[HSE] InAlS3 [P63/mmc], Sn substituting for In, 12.5% Sn (remark: doubtful): theoretical max. energy gap near E_F = 0.892 eV, total spin magnetic moment of the cell = 0.500 μB, largest local spin magnetic moment μ_spin = 0.135 μB
[GGA-PBE] YSc2N3 [C2/m], neutral Sc interstitial, 24-atom cell: theoretical max. energy gap near E_F = 0.643 eV, theoretical energy separation between the highest filled and lowest empty states = 0.000 eV
[DFT-LDA] hexagonal Li3P [P6_3/mmc], ε_biaxial = +2%, strain plane (0001): theoretical max. energy gap near E_F = 0.709 eV, theoretical energy separation between the highest filled and lowest empty states = 0.709 eV
[GGA-PBEsol] Pb3ZrTi2O9 [Cm], Vac_O[0] (site 5 of 6), cell size N_atoms = 30: theoretical max. energy gap near E_F = 1.198 eV, theoretical energy separation between the highest filled and lowest empty states = 0.466 eV
[HSE] InGa2P2As [P3m1], N_P (next to 4 Ga), substituted fraction x = 1/8: theoretical max. energy gap near E_F = 0.502 eV, theoretical energy separation between the highest filled and lowest empty states = 0.502 eV
[PBE0] spinel CdCr2S4 [Fd-3m], Pt substituting for Cr, 25% Pt (remark: doubtful): theoretical max. energy gap near E_F = 1.073 eV, theoretical energy separation between the highest filled and lowest empty states = 0.000 eV [lab value: undoped CdCr2S4 (spinel, Fd-3m): optical gap 1.57 eV (absorption edge)]
[HSE] CdCl2 [P-4m2]: theoretical max. energy gap near E_F = 4.335 eV, theoretical energy separation between the highest filled and lowest empty states = 4.335 eV [lab value: CdCl2 (phase not stated): band gap 6.7 eV (35 K, approximate, onset of interband transition above exciton peak, reflectance)]
[r²SCAN] Hf2SnSiO8 [Cmm2], Vac_O[0] (site 2 of 4), cell size N_atoms = 24: theoretical max. energy gap near E_F = 3.034 eV, theoretical energy separation between the highest filled and lowest empty states = 3.034 eV
[GFN1-xTB (tight binding)] C [I41/amd], Ga substituting for C, under -1% of biaxial strain in the (001) plane, 1 in 32: theoretical max. energy gap near E_F = 4.877 eV, theoretical energy separation between the highest filled and lowest empty states = 0.000 eV [lab value: undoped C (diamond, Fd-3m): band gap 5.4 eV (0 K)]
[B3LYP] 2H-CuScO2 [P6_3/mmc], Vac_Cu[0], cell size N_atoms = 32: theoretical max. energy gap near E_F = 3.592 eV, theoretical energy separation between the highest filled and lowest empty states = 0.000 eV [lab value: undoped CuScO2 (phase not stated): optical gap 3.3 eV]
[PBE0] Li6O2ClBr [P4/mmm], Ni_Li (site 2 of 3), substituted fraction x = 1/18 (remark: doubtful): theoretical max. energy gap near E_F = 4.035 eV
[GGA-PBEsol] Ti2Si3C5 [Cm], B_C (site 1 of 5), substituted fraction x = 1/15: theoretical max. energy gap near E_F = 0.412 eV, theoretical energy separation between the highest filled and lowest empty states = 0.412 eV
[DFT-LDA] Mg2GeSiN4 [P2_1]: theoretical max. energy gap near E_F = 3.502 eV, theoretical energy separation between the highest filled and lowest empty states = 3.502 eV
[GGA-PBEsol] rutile TiO2, Al_Ti, +1.2% (001) epitaxial strain, dopant fraction 1/8: theoretical max. energy gap near E_F = 1.870 eV, theoretical energy separation between the highest filled and lowest empty states = 0.000 eV [lab value: undoped TiO2 (rutile, P42/mnm): band gap 3.0 eV]
[GGA-PBEsol] GaP [C2/m], ε_biaxial = -1%, strain plane (11-20): theoretical max. energy gap near E_F = 0.659 eV, theoretical energy separation between the highest filled and lowest empty states = 0.659 eV [lab value: GaP (phase not stated): band gap 2.26 eV (indirect, p-type)]
[GGA-PBEsol] SnSi5C6 [P3m1], N_C (site 6 of 6), substituted fraction x = 1/24 (remark: doubtful): theoretical max. energy gap near E_F = 0.219 eV
[HSE06@PBE] SnSiO4 [P21], P substituting for O (site 7 of 8), 1 in 16: theoretical max. energy gap near E_F = 2.523 eV, theoretical energy separation between the highest filled and lowest empty states = 2.523 eV, total spin magnetic moment of the cell = 1 μB, largest local spin magnetic moment μ_spin = 0.315 μB
[GGA-PBE] Mg2Hg2SeTe3 [Pmm2], Sb substituting for Te (site 2 of 2), 8.33% Sb: theoretical max. energy gap near E_F = 0.275 eV, theoretical energy separation between the highest filled and lowest empty states = 0.000 eV
[HSE06+D3(BJ)] Ga2AlP3 [Cm]: theoretical max. energy gap near E_F = 2.299 eV, theoretical energy separation between the highest filled and lowest empty states = 2.299 eV
[GGA-PBE] YSc2Al3N6 [Cm]: theoretical max. energy gap near E_F = 1.044 eV, theoretical energy separation between the highest filled and lowest empty states = 1.044 eV
[GGA-PBEsol] In2Ga4SeS5, Ge_Ga (site 1 of 4) in a sheet, substituted fraction x = 1/12: theoretical max. energy gap near E_F = 0.848 eV, theoretical energy separation between the highest filled and lowest empty states = 0.000 eV
[WC] ordered Cd0.5Zn0.5Se [P3m1], Br_Se (next to 3 Cd and 1 Zn), substituted fraction x = 1/18: theoretical max. energy gap near E_F = 0.761 eV, theoretical energy separation between the highest filled and lowest empty states = 0.000 eV [lab value: undoped Cd0.5Zn0.5Se (alloy, F-43m): band gap 2.1 eV (experimental value quoted from Adachi's 2009 compilation)]
[HSE06@PBE] ordered ZnS0.5Te0.5 [P3m1], Vac_Te[0] (site 3 of 3), cell size N_atoms = 36: theoretical max. energy gap near E_F = 1.145 eV, theoretical energy separation between the highest filled and lowest empty states = 1.145 eV [lab value: undoped ZnS0.5Te0.5 (alloy): band gap 2.36 eV]
[GGA-PBE] ZnS [Cm], S_i[0], cell size N_atoms = 30: theoretical max. energy gap near E_F = 1.398 eV, theoretical energy separation between the highest filled and lowest empty states = 1.398 eV [lab value: undoped ZnS (phase not stated): band gap 3.67 eV]
[GGA-PBE] K2TaNbO6 [P4mm], Vac_O[0] (next to 1 Ta), cell size N_atoms = 30 (remark: doubtful: the moment doesn't fit the electron count, so bands are partly filled on this k-mesh): theoretical max. energy gap near E_F = 1.598 eV, theoretical energy separation between the highest filled and lowest empty states = 0.000 eV [lab value: undoped KTa0.5Nb0.5O3 (alloy): band gap 3.6 eV]
[HSE] GaAlO3 [R3c]: theoretical max. energy gap near E_F = 5.756 eV, theoretical energy separation between the highest filled and lowest empty states = 5.756 eV [lab value: GaAlO3 (alloy, R-3c): band gap 6.45 eV (film, XPS energy-loss onset)]
[rSCAN] Mg2BiVO6 [Pnma], neutral Bi-on-V antisite, 40-atom cell: theoretical max. energy gap near E_F = 1.670 eV, theoretical energy separation between the highest filled and lowest empty states = 1.670 eV
[HSE06@PBE] ReNCl4 [I4] (remark: doubtful): theoretical max. energy gap near E_F = 2.041 eV
[PBE0] LiBSiO4 [I-4], Ni substituting for B, 1 in 5 (remark: doubtful): theoretical max. energy gap near E_F = 4.387 eV
[HSE03] Zn2SiO4 phase II, Si_i[0], cell size N_atoms = 28: theoretical max. energy gap near E_F = 2.171 eV, theoretical energy separation between the highest filled and lowest empty states = 2.171 eV [lab value: undoped Zn2SiO4 (willemite, R-3): band gap 5.4 eV]
[DFT-LDA] α-PbO2-type GeO2: theoretical max. energy gap near E_F = 1.903 eV, theoretical energy separation between the highest filled and lowest empty states = 1.903 eV [lab value: GeO2 (rutile, P42/mnm): band gap 4.68 eV]
[HSE06@PBE] Li8ZrO6 [R-3], N_O, doped with 16.7% nitrogen: theoretical max. energy gap near E_F = 3.356 eV, theoretical energy separation between the highest filled and lowest empty states = 1.982 eV, total spin magnetic moment of the cell = 1 μB, largest local spin magnetic moment μ_spin = 0.262 μB